Computed values

1. zirconium nickel tin half-Heusler: revPBE cell volume per atom 20 Å^3/atom [experiment: volume 19.04 Å³/atom (diffraction)]
2. hexagonal Laves phase LaOs2: PBE+D3 cell volume per atom 19 Å^3/atom [experiment: LaOs2 (Fd-3m): volume 19.29 Å³/atom (diffraction)]
3. ZnO (zinc oxide): r²SCAN+D3 isotropic modulus of rigidity 40.8 GPa, isotropic Young's modulus 113 GPa, ν (polycrystalline) 0.378, c11 212 GPa, c12 133 GPa, c13 118 GPa [experiment: shear modulus 46.3 GPa (wurtzite, single crystal, 298 K, Hill average from single-crystal constants, ultrasonic pulse), Young's modulus 123.5 GPa (ceramic, pore-free), Poisson's ratio 0.345 (isotropic average of measured elastic constants), C11 209.7 GPa (single crystal), C12 121.1 GPa (single crystal, 300 K), C13 105.1 GPa (zincite, single crystal, 298 K)]
4. CeRhIn5 (space group P4/mmm): vdW-DF2 local spin moment on Ce 1.03 μ_B [experiment: ordered moment 0.59 μB (tetragonal HoCoGa5-type, single crystal, for Ce, neutron diffraction refinement)]
5. cubic CsPbCl3 (space group Pm-3m): r²SCAN calculated direct gap Eg^dir 2.47 eV
6. Al2Mo3O12 (space group P21/c): revPBE ε(0) 7
7. zinc-blende BP (space group F-43m): r²SCANh calculated band gap 1.9 eV [experiment: band gap 2.2 eV (powder, optical spectroscopy)]
8. tetragonal dimolybdenum nitride: AM05 total magnetic moment per atom 0.0 μB per atom
9. β-manganese sulfide: r²SCAN+rVV10 calculated band gap 2.0 eV
10. antimonselite (antimony selenide): GGA-PBEsol unit-cell parameter a 11.801 Å, unit cell dimension b 3.979 Å, lattice parameter c 11.321 Å [experiment: a = 11.68 Å (300 K, on the paper's own axes)]
11. LaTi2Al20 (space group Fd-3m): r²SCANh Debye temperature 605 K
12. Zn2In2S5 (space group R3m): r²SCAN+rVV10 calculated band gap 0.4 eV [experiment: band gap 2.7 eV (IIIa, 300 K, direct, E perpendicular to c, absorption)]